Simulation summary

Compound	Space group	Case	Method	Mean atomic volume [A^3/atom]	experiment
MoW₂S₉	Cmmm, orthorhombic	at 1 GPa	GFN1-xTB (tight binding)	27	-
spinel ZnCr2S4	Fd-3m	-0.8% biaxial strain in the (001) plane	GGA-PBE	18	unstrained ZnCr2S4 (Fd-3m): volume 17.78 Å³/atom (diffraction)